Relaxed structures from a DFT study of Be on Ge's site in GeO2 (P42/mnm)

They can include metastable forms and reference structures, such as a clean host or a free molecule. Learned potentials proposed many of the starting structures, and made any amorphous part.

A periodic cell (BeGe31O64, charge -2), relaxed in r2SCAN:
96
Lattice="0 8.8233 -5.7402 8.8233 0 -5.7402 -8.8233 0 -5.7402" pbc="T T T"
O 0.852 7.975 -15.829
O -1.351 7.474 -14.353
O 0.855 3.565 -12.917
O -0.859 5.277 -12.918
Ge -2.207 6.617 -12.928
Ge 2.197 6.626 -12.921
O -3.548 7.965 -12.918
O 0.853 7.969 -12.929
O 5.257 7.968 -12.917
Be 0.014 0.022 -11.476
O -1.364 3.092 -11.482
Ge -0.008 4.408 -11.482
O -3.061 5.763 -11.482
O 1.342 5.763 -11.482
O -5.733 7.462 -11.482
O -1.351 7.475 -11.481
O 3.06 7.482 -11.482
Ge -4.417 8.817 -11.482
O -0.849 0.854 -10.091
Ge -2.152 2.153 -10.053
Ge 2.177 2.179 -10.075
Ge 6.645 6.646 -10.077
Ge -6.673 6.673 -10.053
O -3.547 3.546 -10.045
O 5.272 3.549 -10.045
O 0.855 3.564 -10.046
O -5.278 5.279 -10.045
O -0.859 5.278 -10.046
O 3.548 5.274 -10.045
Ge -2.207 6.617 -10.035
Ge 2.197 6.626 -10.042
O -3.548 7.965 -10.046
O 0.854 7.97 -10.034
O 5.257 7.968 -10.046
Ge -0.001 0 -8.7
O -3.069 1.346 -8.61
O 1.35 1.351 -8.612
O -5.765 3.061 -8.598
O -1.348 3.071 -8.61
O 3.059 3.061 -8.626
O 7.475 3.071 -8.614
Ge -4.412 4.412 -8.621
Ge -0.001 4.412 -8.612
Ge 4.411 4.413 -8.604
O -7.478 5.755 -8.61
O -3.06 5.764 -8.597
O 1.346 5.754 -8.614
O 5.763 5.764 -8.627
O -5.755 7.478 -8.61
O -1.351 7.475 -8.61
O 3.069 7.477 -8.614
O -5.26 0.857 -7.177
O -0.855 0.855 -7.19
O 3.547 0.86 -7.177
Ge -2.199 2.198 -7.181
Ge 2.206 2.208 -7.187
Ge 6.671 2.153 -7.17
O -3.552 3.549 -7.179
O 0.858 3.547 -7.177
O 5.276 3.547 -7.179
O -5.275 5.274 -7.179
O -0.856 5.26 -7.178
O 3.546 5.278 -7.179
Ge 2.151 6.673 -7.17
Ge -6.646 2.179 -7.149
Ge -2.178 6.647 -7.147
O 0.853 7.975 -7.135
Ge -0.001 0.001 -5.741
Ge 4.417 0.008 -5.742
O -7.479 1.346 -5.742
O -3.061 1.343 -5.742
O 1.349 1.35 -5.741
O 5.732 1.363 -5.741
O -5.75 3.075 -5.742
O -1.344 3.062 -5.742
O 3.06 3.062 -5.742
Ge -4.413 4.412 -5.742
Ge 0.006 4.418 -5.742
Ge 4.411 4.413 -5.742
O -3.077 5.747 -5.742
O 1.362 5.733 -5.742
O -1.349 7.477 -5.741
O -5.26 0.857 -4.306
O -0.855 0.855 -4.293
O 3.546 0.86 -4.306
Ge -2.198 2.199 -4.302
Ge 2.206 2.208 -4.296
O 0.857 3.547 -4.306
O -0.856 5.259 -4.306
Ge -4.412 0.001 -2.871
Ge 4.411 0.001 -2.872
O -3.07 1.347 -2.873
O 1.35 1.351 -2.871
Ge -0.001 4.412 -2.872
Ge -0.001 0 -2.782
O -0.85 0.855 -1.394

A periodic cell (BeGe31O64), relaxed in r2SCAN with forces of up to 0.23 eV/Å left:
96
Lattice="0 8.8233 -5.7402 8.8233 0 -5.7402 -8.8233 0 -5.7402" pbc="T T T"
O 1.038 8.286 -15.883
O 1.315 5.841 -14.41
O -1.29 7.46 -14.381
O 0.878 3.517 -12.92
O -0.835 5.264 -12.93
Ge -2.187 6.623 -12.935
Ge 2.179 6.646 -12.934
O -3.526 7.991 -12.929
O 0.847 8 -12.948
O 5.282 7.971 -12.909
O -1.358 3.083 -11.483
Ge -0.002 4.395 -11.484
Ge 4.419 4.439 -11.481
O -3.043 5.768 -11.498
O 1.333 5.756 -11.502
O -5.695 7.457 -11.509
O -1.328 7.468 -11.491
O 3.063 7.468 -11.498
O 7.484 7.484 -11.476
Ge -4.392 8.819 -11.474
O 1.281 0.685 -10.99
O -0.973 0.818 -10.07
O 0.838 3.475 -10.069
O 5.24 3.542 -10.06
O -3.523 3.578 -10.056
O 3.525 5.243 -10.069
O -5.234 5.271 -10.059
Ge -6.515 6.616 -10.083
Ge -2.185 6.617 -10.05
Ge 2.189 6.623 -10.061
Ge 6.625 6.642 -10.073
O 5.268 7.978 -10.052
Ge 2.18 2.111 -9.971
Ge -2.211 2.188 -10.047
O -0.845 5.258 -10.047
O -3.531 7.958 -10.046
O 0.868 7.977 -10.041
O -5.71 3.097 -8.687
Ge -0.079 0.096 -8.634
O -3.121 1.38 -8.594
O -1.356 3.062 -8.597
O 3.058 3.053 -8.61
Ge -4.361 4.444 -8.624
Ge 0.007 4.393 -8.613
Ge 4.401 4.42 -8.613
O 1.358 5.724 -8.641
O -3.047 5.77 -8.598
O 5.762 5.779 -8.629
O -5.722 7.46 -8.615
O -1.353 7.483 -8.62
O 3.081 7.457 -8.631
Ge 4.403 8.814 -8.618
O 1.294 1.388 -8.521
Ge 0.011 8.817 -8.533
Ge -6.512 2.281 -7.306
O -5.313 0.845 -7.164
O -0.904 0.859 -7.152
O 3.542 0.85 -7.182
Ge -2.221 2.212 -7.167
Ge 2.22 2.226 -7.154
Ge 6.652 2.186 -7.174
O -3.596 3.539 -7.161
O 0.874 3.578 -7.159
O 5.283 3.56 -7.198
O -5.317 5.228 -7.184
O -0.85 5.271 -7.183
O 3.537 5.272 -7.184
Ge -2.164 6.644 -7.163
Ge 2.137 6.675 -7.195
O 0.832 7.943 -7.183
Be 8.389 0.038 -5.798
O 5.715 1.381 -5.75
Ge 4.439 4.418 -5.768
O -3.073 5.764 -5.755
Ge 0.002 0.001 -5.729
Ge 4.409 0.009 -5.746
O -3.077 1.355 -5.732
O 1.338 1.359 -5.741
O -5.876 2.926 -5.731
O -1.351 3.074 -5.74
O 3.085 3.068 -5.74
Ge 0.003 4.436 -5.743
O 1.347 5.802 -5.715
O -5.232 0.849 -4.275
O -0.841 0.862 -4.283
O 3.534 0.851 -4.309
Ge -2.192 2.204 -4.303
Ge 2.204 2.204 -4.338
O 0.874 3.57 -4.31
O -0.874 5.263 -4.318
Ge -4.374 0 -2.859
O -3.053 1.354 -2.87
O 1.367 1.373 -2.863
O -1.344 3.078 -2.879
Ge -0.007 4.418 -2.892
O -0.845 0.88 -1.384

A periodic cell (BeGe31O64, charge -1, atomic moments summing to 0.9 μB), relaxed in r2SCAN with forces of up to 0.12 eV/Å left:
96
Lattice="0 8.8233 -5.7402 8.8233 0 -5.7402 -8.8233 0 -5.7402" pbc="T T T"
O 0.849 7.977 -15.837
O 1.342 5.76 -14.353
O -1.348 7.477 -14.358
O 0.857 3.562 -12.914
O -0.859 5.276 -12.92
Ge -2.207 6.618 -12.924
Ge 2.197 6.626 -12.92
O -3.549 7.966 -12.919
O 0.854 7.969 -12.93
O 5.262 7.966 -12.914
Be 0.013 0.02 -11.478
O -1.359 3.087 -11.482
Ge -0.006 4.415 -11.482
O -3.063 5.762 -11.482
O 1.341 5.764 -11.482
O -5.738 7.466 -11.482
O -1.35 7.476 -11.482
O 3.059 7.482 -11.482
Ge -4.411 8.819 -11.482
O -0.847 0.851 -10.098
Ge -2.165 2.166 -10.053
Ge 2.186 2.188 -10.066
Ge 6.635 6.637 -10.067
Ge -6.659 6.66 -10.054
O -3.548 3.548 -10.045
O 5.272 3.55 -10.045
O 0.856 3.561 -10.049
O -5.277 5.278 -10.045
O -0.859 5.277 -10.044
O 3.549 5.274 -10.046
Ge -2.207 6.618 -10.04
Ge 2.197 6.626 -10.044
O -3.549 7.966 -10.044
O 0.854 7.969 -10.033
O 5.262 7.966 -10.05
Ge -0.001 0.001 -8.685
O -3.065 1.344 -8.613
O 1.347 1.348 -8.617
O -5.764 3.061 -8.602
O -1.345 3.066 -8.612
O 3.059 3.061 -8.622
Ge -4.412 4.412 -8.618
Ge -0.001 4.412 -8.612
Ge 4.411 4.412 -8.606
O -3.061 5.764 -8.602
O 1.343 5.759 -8.611
O 5.762 5.764 -8.622
O -5.759 7.481 -8.612
O -1.349 7.477 -8.605
O 3.065 7.48 -8.611
O -5.263 0.859 -7.174
O -0.856 0.856 -7.19
O 3.548 0.86 -7.179
Ge -6.637 2.187 -7.157
Ge -2.199 2.199 -7.18
Ge 2.205 2.207 -7.184
Ge 6.657 2.166 -7.17
O -3.551 3.55 -7.178
O 0.858 3.549 -7.179
O 5.275 3.548 -7.179
O -5.275 5.274 -7.179
O -0.858 5.263 -7.174
O 3.547 5.277 -7.179
Ge -2.188 6.637 -7.156
Ge 2.164 6.659 -7.17
O 0.849 7.977 -7.127
Ge -0.001 0.001 -5.741
Ge 4.409 0.006 -5.742
O -7.49 1.335 -5.742
O -3.061 1.343 -5.742
O 1.348 1.349 -5.741
O 5.737 1.359 -5.742
O -5.755 3.07 -5.742
O -1.343 3.061 -5.742
O 3.061 3.063 -5.742
Ge -4.413 4.412 -5.742
Ge 0.005 4.411 -5.742
Ge 4.411 4.412 -5.742
O 1.357 5.739 -5.741
O -3.071 5.753 -5.742
O -1.336 7.489 -5.741
O -5.263 0.859 -4.309
O -0.856 0.856 -4.293
O 3.547 0.859 -4.304
Ge -2.199 2.199 -4.304
Ge 2.206 2.207 -4.3
O 0.858 3.549 -4.304
O -0.859 5.263 -4.31
Ge -4.412 0.001 -2.871
Ge 4.411 0.001 -2.871
O -3.065 1.344 -2.871
O 1.347 1.348 -2.866
O -1.344 3.066 -2.871
Ge -0.001 4.413 -2.871
Ge -0.001 0 -2.798
O -0.848 0.851 -1.386

A periodic cell (BeGe31O64, charge -2), relaxed in r2SCAN with forces of up to 0.22 eV/Å left:
96
Lattice="0 8.8233 -5.7402 8.8233 0 -5.7402 -8.8233 0 -5.7402" pbc="T T T"
O 0.841 7.957 -15.837
O -1.342 7.469 -14.354
Ge 0.011 8.822 -14.442
O 0.865 3.566 -12.922
O -0.852 5.272 -12.921
Ge -2.199 6.614 -12.929
Ge 2.206 6.623 -12.927
O -3.539 7.961 -12.92
O 0.864 7.967 -12.933
O 5.27 7.965 -12.922
O -1.353 3.084 -11.486
Ge 0.002 4.401 -11.486
O -3.054 5.759 -11.485
O 1.351 5.761 -11.488
O -5.727 7.458 -11.486
O -1.341 7.471 -11.486
O 3.071 7.478 -11.487
Be 8.71 8.706 -11.455
Ge -4.411 8.815 -11.486
Ge 0.008 8.82 -11.483
O -0.855 0.828 -10.099
Ge -2.144 2.144 -10.06
Ge 2.19 2.179 -10.085
O -0.851 5.273 -10.051
Ge 6.65 6.639 -10.071
Ge -6.666 6.669 -10.06
O -3.538 7.962 -10.051
O 5.272 7.966 -10.051
O -3.537 3.543 -10.049
O 0.867 3.566 -10.05
O 5.29 3.553 -10.05
O -5.269 5.275 -10.05
O 3.563 5.276 -10.049
Ge -2.197 6.614 -10.043
Ge 2.206 6.622 -10.048
O 0.864 7.966 -10.038
O -3.062 1.346 -8.613
O 1.358 1.348 -8.62
O -5.755 3.057 -8.601
O -1.334 3.061 -8.617
O 3.069 3.055 -8.63
Ge -4.404 4.408 -8.626
Ge 0.009 4.409 -8.618
Ge 4.419 4.407 -8.609
O -7.467 5.75 -8.614
O 1.359 5.747 -8.621
O -3.051 5.762 -8.603
O 5.77 5.76 -8.627
O -5.75 7.477 -8.617
O -1.343 7.468 -8.616
O 3.079 7.474 -8.619
Ge -4.403 8.822 -8.618
Ge 4.42 8.821 -8.615
Ge 0.012 8.822 -8.521
O -5.246 0.854 -7.183
O -0.845 0.851 -7.194
O 3.555 0.853 -7.182
Ge 6.68 2.147 -7.175
Ge -2.189 2.195 -7.185
Ge 2.214 2.202 -7.191
O 0.866 3.543 -7.183
O 5.286 3.544 -7.183
O -3.533 3.554 -7.185
O -5.259 5.278 -7.185
O -0.849 5.256 -7.182
O 3.555 5.274 -7.183
Ge -2.171 6.641 -7.158
Ge 2.16 6.667 -7.176
Ge -6.635 2.177 -7.147
O 0.851 7.953 -7.142
Ge 4.424 0.004 -5.746
O -3.052 1.34 -5.747
O 1.357 1.346 -5.744
O -7.452 1.36 -5.745
O 5.737 1.361 -5.747
O -5.727 3.083 -5.747
O -1.331 3.058 -5.747
O 3.069 3.058 -5.746
Ge -4.399 4.412 -5.746
Ge 0.017 4.412 -5.746
Ge 4.42 4.408 -5.746
O 1.372 5.725 -5.747
O -3.061 5.754 -5.746
O -1.333 7.476 -5.743
O -5.246 0.855 -4.31
O -0.846 0.851 -4.296
O 3.555 0.854 -4.309
Ge -2.188 2.194 -4.308
Ge 2.215 2.203 -4.299
O 0.865 3.543 -4.309
O -0.848 5.259 -4.312
O -3.065 1.348 -2.88
O 1.36 1.347 -2.871
O -1.337 3.066 -2.877
Ge 0.008 4.41 -2.875
O -0.858 0.836 -1.399

A periodic cell (BeGe77O156, charge -2), relaxed in r2SCAN:
234
Lattice="0 13.235 2.8701 -13.235 0 2.8701 8.8233 4.4117 11.4803" pbc="T T T"
O -5.281 0.856 1.437
O -0.848 0.854 1.395
Ge -2.146 2.148 1.429
O -0.855 5.282 1.437
Be -13.22 0.022 2.874
O -11.887 1.349 2.87
O -7.476 1.348 2.874
O -3.075 1.352 2.879
O 1.355 1.354 2.871
O -10.156 3.079 2.87
O -5.76 3.063 2.875
O -1.352 3.077 2.879
Ge -8.828 4.407 2.87
Ge -4.401 4.401 2.869
Ge -0.005 4.41 2.87
O -7.476 5.759 2.87
O -3.062 5.759 2.874
O 1.349 5.758 2.872
O -5.759 7.476 2.87
O -1.348 7.477 2.874
Ge -4.408 8.828 2.87
Ge 0.008 8.834 2.87
O -3.081 10.154 2.87
O -1.351 11.885 2.87
O -9.664 0.86 4.31
Ge -11.057 2.179 4.275
Ge -6.62 2.206 4.309
Ge -2.196 2.196 4.301
Ge 2.207 2.207 4.291
O -12.377 3.57 4.309
O -7.956 3.56 4.309
O -3.552 3.552 4.315
O 0.861 3.559 4.307
O -9.676 5.28 4.306
O -5.269 5.27 4.307
O -0.859 5.274 4.31
Ge -11.032 6.618 4.303
Ge -6.623 6.622 4.307
Ge -2.206 6.62 4.309
Ge 2.202 6.62 4.304
O -7.973 7.972 4.307
O -3.561 7.955 4.309
O 0.854 7.953 4.309
O -9.695 9.695 4.296
O -5.281 9.675 4.306
O -0.859 9.664 4.31
Ge -6.618 11.032 4.303
Ge -2.178 11.058 4.274
O -3.571 12.377 4.309
O 0.853 12.386 4.266
Ge 0.001 13.235 5.646
O -10.172 3.063 5.727
O -5.759 3.065 5.747
O -1.346 3.065 5.742
O 3.064 3.066 5.735
Ge -8.833 4.405 5.739
Ge -4.413 4.414 5.749
Ge 0 4.412 5.739
O -7.478 5.758 5.741
O -3.064 5.759 5.747
O 1.347 5.757 5.742
O -10.174 7.477 5.74
O -5.758 7.478 5.741
O -1.348 7.473 5.747
O 3.062 7.473 5.741
Ge -8.849 8.849 5.739
Ge -4.405 8.833 5.738
Ge 0.003 8.826 5.74
O -11.871 10.145 5.741
O -7.477 10.175 5.74
O -3.063 10.173 5.727
O 1.352 10.159 5.749
O -10.144 11.872 5.74
O -5.758 11.887 5.742
O -1.354 11.881 5.741
Ge -8.833 13.227 5.74
Ge -4.41 13.24 5.74
Ge -6.617 2.208 7.184
Ge -2.206 2.206 7.175
O 5.263 3.55 7.172
O -7.966 3.553 7.176
O -3.555 3.555 7.186
O 0.858 3.552 7.174
O -9.684 5.271 7.175
O -5.272 5.272 7.186
O -0.859 5.27 7.176
O 3.548 5.269 7.172
Ge -6.624 6.624 7.175
Ge -2.207 6.617 7.183
Ge 2.205 6.617 7.175
O -7.973 7.973 7.171
O -3.553 7.967 7.176
O 0.857 7.96 7.178
O -9.695 9.695 7.182
O -5.271 9.684 7.175
O -0.862 9.675 7.178
O 3.554 9.681 7.183
Ge -6.62 11.033 7.174
Ge -2.207 11.029 7.161
Ge 2.199 11.036 7.171
Ge -11.088 11.089 7.169
O -7.953 12.382 7.179
O -3.559 12.375 7.178
O 0.857 12.379 7.156
O -5.274 14.094 7.18
O -0.854 14.09 7.157
O -5.762 3.064 8.618
O -1.346 3.065 8.608
O 3.061 3.064 8.603
Ge -8.823 4.413 8.61
Ge -4.413 4.413 8.639
Ge -0.001 4.411 8.611
Ge 4.414 4.415 8.61
O -7.478 5.76 8.608
O -3.063 5.762 8.617
O 1.345 5.759 8.608
O 5.747 5.764 8.601
O -5.759 7.479 8.608
O -1.345 7.476 8.615
O 3.061 7.474 8.609
Ge -8.835 8.835 8.605
Ge -4.412 8.824 8.609
Ge 0.001 8.823 8.611
Ge 4.423 8.812 8.615
O -7.473 10.173 8.611
O -3.066 10.171 8.605
O 1.348 10.168 8.613
O -10.158 11.883 8.62
O -5.756 11.888 8.612
O -1.348 11.886 8.603
O 3.066 11.887 8.613
Ge -8.826 13.232 8.611
Ge -4.411 13.236 8.61
Ge 0.002 13.234 8.581
Ge 4.412 13.234 8.611
O -7.473 14.583 8.618
O -3.065 14.582 8.613
O 1.35 14.583 8.603
O 0.863 3.553 10.04
O -0.853 5.272 10.043
O 3.542 5.266 10.042
Ge -6.61 6.611 10.05
Ge 2.208 6.614 10.046
O -7.965 7.966 10.038
O -3.549 7.972 10.042
O 0.859 7.963 10.045
O 5.283 7.952 10.039
O -5.268 9.688 10.042
O -0.859 9.681 10.045
O 3.562 9.674 10.049
Ge -6.616 11.03 10.045
Ge -2.204 11.029 10.037
Ge 2.212 11.023 10.045
O -7.959 12.378 10.049
O -3.552 12.377 10.044
O 0.86 12.375 10.035
O 5.272 12.376 10.046
O -9.675 14.098 10.048
O -5.269 14.095 10.047
O -0.857 14.092 10.035
O 3.555 14.094 10.045
Ge 2.206 15.439 10.037
O -3.557 3.557 10.064
O -5.268 5.268 10.065
Ge -2.205 6.618 10.059
Ge 6.676 6.559 10.051
Ge -0.002 4.407 11.481
Ge 4.422 4.42 11.48
O -3.058 5.766 11.479
O 1.346 5.76 11.479
O 5.734 5.775 11.48
O -5.765 7.49 11.471
O -1.348 7.474 11.493
O 3.065 7.473 11.48
O 7.46 7.503 11.48
Ge -4.415 8.821 11.48
Ge -0.006 8.814 11.482
Ge 4.437 8.798 11.482
O -7.474 10.174 11.479
O -3.063 10.174 11.473
O 1.346 10.169 11.479
O 5.763 10.17 11.48
O -5.759 11.89 11.479
O -1.347 11.888 11.474
O 3.066 11.889 11.479
Ge -4.411 13.236 11.481
Ge 0.002 13.233 11.472
Ge 4.422 13.242 11.482
O -7.476 14.581 11.485
O -3.065 14.582 11.478
O 1.347 14.583 11.474
O 5.761 14.584 11.494
Ge -4.412 4.411 11.576
O -0.842 5.27 12.912
Ge -2.233 6.589 12.945
Ge 2.206 6.615 12.917
O -3.552 7.982 12.911
O 0.869 7.971 12.915
O 5.283 7.952 12.924
O -5.265 9.694 12.911
O -0.851 9.691 12.912
O 3.561 9.675 12.913
Ge -6.614 11.027 12.916
Ge -2.206 11.027 12.912
Ge 2.211 11.025 12.914
Ge 6.62 11.029 12.917
O -3.553 12.373 12.91
O 0.858 12.377 12.913
O 5.263 12.366 12.915
O -5.272 14.088 12.913
O -0.86 14.095 12.905
O 3.544 14.086 12.912
O 7.965 14.076 12.912
Ge -6.618 15.44 12.93
Ge 2.208 15.441 12.912
Ge -2.215 15.451 12.92
Ge 6.646 15.469 12.947
O 5.252 16.787 12.911
O -5.261 5.266 12.954
O -3.064 10.17 14.347
O -5.76 11.889 14.349
O -1.349 11.887 14.346
O -3.06 14.57 14.341
O 1.348 14.584 14.346
O -1.334 16.294 14.341
O 3.064 16.299 14.347
Ge -4.42 8.814 14.35
Ge -4.407 13.237 14.351
Ge -0.011 13.246 14.352
O -5.766 16.293 14.35
O -3.556 12.365 15.783
Ge -2.265 15.5 15.791
O -3.558 16.797 15.824
O 0.87 16.791 15.783

A periodic cell (BeGe77O156), relaxed in r2SCAN with forces of up to 0.13 eV/Å left:
234
Lattice="0 13.235 2.8701 -13.235 0 2.8701 8.8233 4.4117 11.4803" pbc="T T T"
O -5.293 0.849 1.437
O -0.985 0.831 1.426
Ge -2.228 2.189 1.443
O -0.847 5.254 1.441
O -7.483 1.347 2.873
O -3.124 1.378 2.894
O -10.305 2.907 2.885
O -5.775 3.069 2.873
O -1.37 3.064 2.886
Ge -8.794 4.435 2.872
Ge -4.42 4.419 2.871
Ge -0.01 4.383 2.874
O 1.346 5.733 2.863
O -3.064 5.758 2.867
O -5.755 7.476 2.874
O -1.338 7.471 2.864
Ge -4.401 8.829 2.87
Ge 0.007 8.838 2.865
O -1.356 11.905 2.876
O 1.306 1.372 2.973
O -11.971 0.662 3.376
O 1.02 12.687 4.225
O -9.636 0.855 4.341
Ge -6.614 2.199 4.31
Ge -2.239 2.219 4.318
Ge 2.214 2.215 4.348
O -12.407 3.464 4.298
O -7.998 3.524 4.292
O -3.569 3.568 4.316
O 0.858 3.561 4.322
O -9.706 5.224 4.289
O -5.278 5.273 4.309
O -0.862 5.266 4.303
Ge -11.044 6.605 4.301
Ge -6.616 6.622 4.309
Ge -2.2 6.618 4.296
Ge 2.203 6.606 4.299
O -7.967 7.958 4.296
O -3.55 7.965 4.305
O 0.875 7.979 4.297
O -9.708 9.673 4.307
O -5.274 9.676 4.306
O -0.871 9.674 4.291
Ge -6.62 11.025 4.307
Ge -2.202 11.054 4.282
O -3.565 12.387 4.312
Ge -11.065 2.099 4.381
O -10.183 3.045 5.75
O -5.767 3.072 5.742
O -1.36 3.068 5.748
Ge -8.836 4.391 5.742
Ge -0.008 4.415 5.744
O -7.486 5.747 5.733
O -3.066 5.765 5.734
O 1.338 5.769 5.739
O -10.163 7.446 5.732
O -5.759 7.472 5.742
O -1.337 7.476 5.729
O 3.074 7.462 5.73
Ge -8.827 8.815 5.723
Ge -4.404 8.829 5.735
Ge -0.003 8.84 5.719
O -7.481 10.168 5.739
O -3.057 10.187 5.73
O 1.309 10.271 5.681
O -10.114 11.867 5.726
O -5.758 11.879 5.743
O -1.302 11.877 5.715
Ge -4.42 13.236 5.745
Ge -0.083 13.328 5.716
O 3.068 3.064 5.762
Ge -4.417 4.42 5.755
O -11.889 10.207 5.764
Ge -8.809 13.232 5.751
O 0.883 8.003 7.149
Ge -10.935 11.019 7.146
O 0.841 12.408 7.143
Ge -6.61 2.208 7.188
O -7.968 3.547 7.177
O -3.56 3.556 7.186
O 0.859 3.557 7.176
O 5.264 3.552 7.178
O -9.689 5.254 7.175
O -5.275 5.269 7.188
O -0.864 5.271 7.174
O 3.545 5.266 7.176
Ge -6.619 6.611 7.175
Ge -2.201 6.622 7.156
Ge 2.207 6.621 7.169
O -7.963 7.958 7.166
O -3.547 7.969 7.168
O -9.671 9.654 7.176
O -5.267 9.678 7.171
O -0.852 9.689 7.161
O 3.536 9.678 7.162
Ge -6.613 11.02 7.176
Ge -2.195 11.034 7.163
Ge 2.191 11.06 7.156
O -7.942 12.373 7.184
O -3.543 12.381 7.174
O -5.287 14.078 7.185
O -0.907 14.1 7.195
O -5.761 3.067 8.621
O -1.342 3.058 8.61
O 3.062 3.059 8.617
Ge -8.819 4.412 8.616
Ge -4.412 4.406 8.639
Ge 0.001 4.41 8.606
Ge 4.409 4.412 8.613
O -7.474 5.755 8.613
O -3.066 5.763 8.591
O 1.33 5.778 8.603
O 5.747 5.761 8.607
O -5.759 7.473 8.61
O -1.336 7.479 8.59
O 3.062 7.474 8.606
Ge -8.812 8.805 8.616
Ge -4.41 8.82 8.605
Ge 0.01 8.834 8.593
Ge 4.406 8.82 8.607
O -7.474 10.164 8.612
O -3.058 10.165 8.603
O 1.344 10.193 8.594
O -10.135 11.885 8.605
O -5.748 11.874 8.614
O -1.347 11.883 8.606
O 3.063 11.897 8.599
Ge -8.789 13.231 8.631
Ge -4.41 13.227 8.616
Ge -0.004 13.233 8.602
Ge 4.42 13.238 8.621
O -7.464 14.585 8.624
O -3.087 14.59 8.623
O 1.343 14.583 8.633
O 0.869 3.562 10.04
O -0.862 5.267 10.039
O 3.527 5.263 10.044
Ge -2.207 6.608 10.001
Ge 2.2 6.616 10.042
Ge 6.631 6.59 10.049
O -7.962 7.959 10.046
O -3.549 7.955 10.039
O 0.878 7.989 10.032
O 5.261 7.96 10.039
O -5.262 9.674 10.044
O -0.843 9.693 10.034
O 3.548 9.685 10.043
Ge -6.609 11.018 10.048
Ge -2.207 11.018 10.042
Ge 2.214 11.039 10.035
O 0.855 12.371 10.043
O 5.274 12.37 10.049
O -0.869 14.08 10.044
O -3.547 3.562 10.058
O -5.248 5.273 10.079
Ge -6.605 6.601 10.051
O -7.947 12.373 10.059
O -3.55 12.366 10.052
O -9.672 14.092 10.056
O -5.273 14.084 10.051
O 3.557 14.092 10.053
Ge -2.211 15.441 10.052
Ge 2.203 15.436 10.064
Be 8.344 4.474 11.447
O -1.308 7.509 11.408
Ge -0.005 4.392 11.474
Ge 4.403 4.414 11.48
O -3.04 5.774 11.478
O 1.318 5.772 11.48
O 5.71 5.779 11.476
O -5.768 7.48 11.48
O 3.046 7.482 11.485
O 7.438 7.492 11.489
Ge -4.42 8.799 11.479
Ge 4.416 8.815 11.476
Ge 0.033 8.853 11.466
O -3.056 10.131 11.483
O -7.473 10.162 11.481
O 1.352 10.182 11.486
O 5.769 10.161 11.479
O -5.75 11.872 11.484
O -1.344 11.859 11.486
O 3.065 11.894 11.476
Ge -4.412 13.231 11.485
Ge -0.006 13.227 11.48
Ge 4.425 13.241 11.485
O -7.472 14.583 11.49
O -3.07 14.578 11.48
O 1.341 14.578 11.488
O 5.764 14.582 11.494
Ge -4.402 4.397 11.568
Ge -2.111 6.68 12.788
O -0.894 5.257 12.924
Ge 2.204 6.606 12.915
O -3.56 7.882 12.934
O 0.819 7.936 12.926
O 5.254 7.966 12.924
O -0.887 9.631 12.926
O -5.25 9.661 12.916
O 3.55 9.686 12.91
Ge -6.611 11.02 12.917
Ge -2.224 11.015 12.917
Ge 2.219 11.049 12.916
Ge 6.625 11.025 12.914
O -3.558 12.358 12.913
O 0.854 12.374 12.921
O 5.269 12.367 12.915
O -5.272 14.086 12.918
O -0.869 14.08 12.907
O 3.546 14.084 12.918
O 7.974 14.093 12.913
Ge -6.618 15.443 12.93
Ge -2.216 15.445 12.915
Ge 2.205 15.435 12.921
Ge 6.636 15.462 12.932
O 5.256 16.792 12.918
O -5.265 5.292 12.967
O 1.352 10.169 14.347
O -1.348 11.858 14.347
Ge -4.406 13.237 14.35
O -3.047 14.55 14.334
O 5.752 14.581 14.347
O -1.319 16.277 14.336
Ge -4.423 8.789 14.36
O -3.071 10.136 14.352
O -5.748 11.875 14.35
Ge -0.024 13.244 14.353
O 1.335 14.587 14.354
O -5.779 16.307 14.353
O 3.062 16.293 14.355
O -3.545 12.376 15.788
Ge -2.274 15.502 15.772
O -3.568 16.765 15.769
O 0.87 16.808 15.785
